Calculations on PbGe2SiO8 (P2) with DFT (PBEsol) (remark: doubtful) yield a directional harmonic mean hole mass ⟨1/mh*⟩⁻¹ of 2.226 m₀.
With r2SCAN meta-GGA, we obtain for In2YAlN4 (P1) (remark: doubtful) a directional harmonic mean hole mass ⟨1/mh*⟩⁻¹ of 1.624 m₀.
With r2SCAN meta-GGA, we obtain for 2H-WSe2 (+3% shear strain between [1-100] and [0001]) a directional harmonic mean hole mass ⟨1/mh*⟩⁻¹ of 0.773 m₀. Experiment gives WSe2 (2H (Bernal-stacked) bilayer, P63/mmc) a hole mass of 0.38 m_e (few layers, 2 layers, scanning SET compressibility).
With DFT (PBEsol), we obtain for SnSiO4 (Cmmm) (at 5 GPa) a directional harmonic mean hole mass ⟨1/mh*⟩⁻¹ of 1.310 m₀.
With revPBE, we obtain for YNbO4 (P-4m2) a directional harmonic mean hole mass ⟨1/mh*⟩⁻¹ of 1.513 m₀.
Calculations on Na2Ta2O3S3 (R3) with DFT (PBE) yield a directional harmonic mean hole mass ⟨1/mh*⟩⁻¹ of 0.776 m₀.
With r2SCAN meta-GGA, we obtain for MgZnO2 (R3m) (-2.25% biaxial strain in the (10-10) plane, other dimensions held) (remark: doubtful) a directional harmonic mean hole mass ⟨1/mh*⟩⁻¹ of 0.855 m₀.
Calculations on GeSiN2O (Cc) (+1.5% biaxial strain in the (100) plane) with DFT-LDA (remark: doubtful) yield a directional harmonic mean hole mass ⟨1/mh*⟩⁻¹ of 4.321 m₀.
With r2SCAN meta-GGA, we obtain for Sb4AlGaN6 (Cm) (remark: doubtful) a directional harmonic mean hole mass ⟨1/mh*⟩⁻¹ of 1.784 m₀.
With PBE+D3(BJ), we obtain for In6Ga2Se5S3 (P3m1) (+3% uniaxial strain along [1-100]) (remark: doubtful: the gap is so narrow that the bands may be inverted) a directional harmonic mean hole mass ⟨1/mh*⟩⁻¹ of 0.111 m₀.
Calculations on KBiZr2O6 (C2/m) with PBEsol+U yield a directional harmonic mean hole mass ⟨1/mh*⟩⁻¹ of 0.694 m₀.
With PBE+D3(BJ), we obtain for In3GaSe2S2 (P3m1) (-3.6% biaxial strain in the (0001) plane, other dimensions held) a directional harmonic mean hole mass ⟨1/mh*⟩⁻¹ of 0.388 m₀, a ΔE vs. the undeformed cell of 24.65 meV/atom and an average in-plane normal stress (+ tensile, − compressive) of -4.195 GPa.